We ran PBEsol on VCu2Ge (No. 139) and found that its crystal density is 8.168 g/cm^3, its mean NN distance is 2.530 Å, its lattice constant a is 3.579 Å, its lattice constant c is 7.959 Å and its average distance from the Cu site to its 12 nearest neighbors is 2.627 Å.
We ran r2SCAN on Cs4MgCdSn2 (C2/m) (C2/m order with 33% unlike pairs) and found that its crystal density is 3.973 g/cm^3, its mean NN distance is 3.414 Å, its lattice constant a is 16.55 Å, its b-axis length is 12.11 Å, its lattice constant c is 11.37 Å and its conventional unit-cell parameter β is 94.97 deg.
We ran r2SCAN on cadmium metastannate (No. 155) (R3 order with 75% unlike pairs) and found that its crystal density is 7.191 g/cm^3 and its mean NN distance is 2.106 Å. In experiments on CdSnO3 (perovskite type, Pnma), the density is 7.615 g/cm³ (X-ray cell volume).
When RuMo3 (No. 11) is calculated with r2SCAN, the crystal density is 10.52 g/cm^3, the mean NN distance is 2.649 Å, the lattice constant a is 5.433 Å, the b-axis length is 2.745 Å, the lattice constant c is 8.235 Å and the conventional unit-cell parameter β is 90.90 deg.
When LiCd2ScTe4 (No. 121) is calculated with PBEsol, the crystal density is 4.901 g/cm^3, the mean NN distance is 2.763 Å, the lattice constant a is 6.467 Å and the average distance from the Sc site to its 4 nearest neighbors is 2.774 Å.
When PS (No. 12) is calculated with rVV10, the crystal density is 2.292 g/cm^3, the mean NN distance is 2.190 Å, the lattice constant a is 12.58 Å, the b-axis length is 3.208 Å, the lattice constant c is 4.615 Å and the conventional unit-cell parameter β is 101.1 deg. Experiment gives PS (α, C2/c) a density of 2.26 g/cm³.
We ran r2SCAN on Ga5P4As (No. 166) and found that its crystal density is 5.277 g/cm^3, its mean NN distance is 2.539 Å, its lattice constant a is 3.641 Å, its lattice constant c is 45.02 Å and its average distance from the Ga site to its 6 nearest neighbors is 2.585 Å.
When CdSnS (No. 11) is calculated with PBEsol, the crystal density is 5.946 g/cm^3, the mean NN distance is 2.645 Å, the lattice constant a is 6.243 Å, the b-axis length is 3.990 Å, the lattice constant c is 6.489 Å and the conventional unit-cell parameter β is 114.6 deg.
We ran r2SCAN on Fe2O (No. 164) and found that its crystal density is 6.743 g/cm^3, its mean NN distance is 2.091 Å, its lattice constant a is 2.761 Å, its lattice constant c is 4.764 Å and its average distance from the Fe site to its 3 nearest neighbors is 2.091 Å.
When LiHg2TlTe4 (No. 1) is calculated with PBEsol, the crystal density is 6.873 g/cm^3, the mean NN distance is 2.757 Å, the lattice constant a is 7.892 Å, the b-axis length is 7.939 Å and the lattice constant c is 9.169 Å.
When RbHf2Cl6 (P-31m) is calculated with r2SCAN, the crystal density is 4.171 g/cm^3, the mean NN distance is 2.625 Å, the lattice constant a is 6.019 Å, the lattice constant c is 8.315 Å and the average distance from the Rb site to its 6 nearest neighbors is 3.279 Å.
When Sr2CdZnO2S2 (No. 156) is calculated with r²SCAN+rVV10, the crystal density is 4.639 g/cm^3, the mean NN distance is 2.221 Å, the lattice constant a is 3.954 Å, the lattice constant c is 11.87 Å and the average distance from the Sr site to its 3 nearest neighbors is 2.408 Å.
We ran r2SCAN on Cd2Pb2SSe2Te (Amm2) and found that its crystal density is 6.125 g/cm^3, its mean NN distance is 2.766 Å, its lattice constant a is 4.515 Å, its b-axis length is 9.883 Å, its lattice constant c is 11.63 Å and its average distance from the Pb site to its 4 nearest neighbors is 2.960 Å.
When Ru7Al (No. 187) is calculated with r2SCAN, the crystal density is 11.22 g/cm^3, the mean NN distance is 2.625 Å, the lattice constant a is 2.727 Å, the lattice constant c is 16.87 Å and the average distance from the Al site to its 12 nearest neighbors is 2.668 Å.
We ran PBEsol on Ge2BiSbSe6 (No. 8) and found that its crystal density is 6.598 g/cm^3, its mean NN distance is 2.760 Å, its lattice constant a is 21.84 Å, its b-axis length is 3.919 Å, its lattice constant c is 5.584 Å and its conventional unit-cell parameter β is 90.19 deg.
When ScCo2Sn (Pm-3m) is calculated with PBEsol, the crystal density is 7.994 g/cm^3, the mean NN distance is 2.655 Å and the lattice constant a is 6.161 Å.
When TiPtRu2 (No. 11) is calculated with r2SCAN, the crystal density is 12.86 g/cm^3, the mean NN distance is 2.650 Å, the lattice constant a is 4.783 Å, the b-axis length is 4.367 Å, the lattice constant c is 5.505 Å and the conventional unit-cell parameter β is 91.01 deg.
We ran PBEsol on ZnLuAlSe4 (No. 82) (remark: doubtful) and found that its crystal density is 5.247 g/cm^3, its lattice constant a is 6.073 Å and its lattice constant c is 10.01 Å.
We ran r2SCAN on Ba6ScPbO2 (P4/mmm) (P4/mmm order with 67% unlike pairs) and found that its crystal density is 5.408 g/cm^3 and its mean NN distance is 2.978 Å.
When LiAg2TaSe4 (No. 46) is calculated with r2SCAN, the crystal density is 5.499 g/cm^3, the mean NN distance is 2.457 Å, the lattice constant a is 8.361 Å, the b-axis length is 8.262 Å and the lattice constant c is 12.58 Å.
We ran r2SCAN on ScCu7O12 (No. 204) and found that its crystal density is 6.092 g/cm^3, its mean NN distance is 1.909 Å, its lattice constant a is 7.190 Å and its average distance from the Sc site to its 12 nearest neighbors is 2.490 Å.
When Au5Ag4Sb (No. 156) is calculated with r2SCAN, the crystal density is 12.45 g/cm^3, the mean NN distance is 2.753 Å, the lattice constant a is 4.544 Å, the lattice constant c is 11.47 Å and the average distance from the Sb site to its 11 nearest neighbors is 2.988 Å.
We ran PBEsol on Ti2MnPt2CoAl2 (No. 115) and found that its crystal density is 10.06 g/cm^3, its mean NN distance is 2.592 Å, its lattice constant a is 4.228 Å, its lattice constant c is 6.037 Å and its average distance from the Pt site to its 8 nearest neighbors is 2.598 Å.
We ran r2SCAN on Sc4PAsBi2 (Imma) (C2/m order with 62% unlike pairs) and found that its crystal density is 6.264 g/cm^3, its mean NN distance is 2.787 Å, its lattice constant a is 8.018 Å, its b-axis length is 11.43 Å and its lattice constant c is 8.145 Å.
We ran r2SCAN on YNiAl4Sn2 (R-3m) and found that its crystal density is 4.878 g/cm^3, its mean NN distance is 2.570 Å, its lattice constant a is 4.223 Å, its lattice constant c is 32.60 Å and its average distance from the Sn site to its 7 nearest neighbors is 2.906 Å.
We ran HSE06 on PbCd3Te4 (No. 160) and found that its crystal density is 5.745 g/cm^3, its mean NN distance is 2.876 Å, its lattice constant a is 4.663 Å, its lattice constant c is 48.59 Å and its average distance from the Cd site to its 4 nearest neighbors is 2.850 Å.
We ran r2SCAN on PbCdF4 (No. 123) and found that its crystal density is 7.274 g/cm^3, its mean NN distance is 2.403 Å, its lattice constant a is 3.960 Å, its lattice constant c is 5.759 Å and its average distance from the Cd site to its 4 nearest neighbors is 2.380 Å.
When CaSr2PdO5 (No. 71) is calculated with r2SCAN, the crystal density is 5.133 g/cm^3, the mean NN distance is 2.185 Å, the lattice constant a is 3.851 Å, the b-axis length is 5.750 Å, the lattice constant c is 11.74 Å and the average distance from the Ca site to its 10 nearest neighbors is 2.817 Å.
We ran r2SCAN on Ti2TaMoC3 (P-1) (P-1 order with 60% unlike pairs) and found that its crystal density is 8.237 g/cm^3, its mean NN distance is 2.102 Å, its lattice constant a is 5.327 Å, its b-axis length is 6.153 Å and its lattice constant c is 6.154 Å.
When Ti2HfVN4 (No. 160) is calculated with PBEsol, the crystal density is 8.222 g/cm^3, the mean NN distance is 2.114 Å, the lattice constant a is 3.020 Å, the lattice constant c is 29.25 Å and the average distance from the Ti site to its 6 nearest neighbors is 2.117 Å.
When CaCo2Ge2 (No. 139) is calculated with PBEsol, the crystal density is 6.439 g/cm^3, the mean NN distance is 2.458 Å, the lattice constant a is 3.915 Å, the lattice constant c is 10.20 Å and the average distance from the Ca site to its 16 nearest neighbors is 3.145 Å. As measured, CaCo2Ge2 (I4/mmm) has a = 4, c = 10.33 Å.
We ran r2SCAN on Ba3AlO4F (No. 140) and found that its crystal density is 5.770 g/cm^3, its mean NN distance is 2.199 Å, its lattice constant a is 7.219 Å, its lattice constant c is 11.53 Å and its avg. 1NN shell distance (Ba site) is 2.844 Å.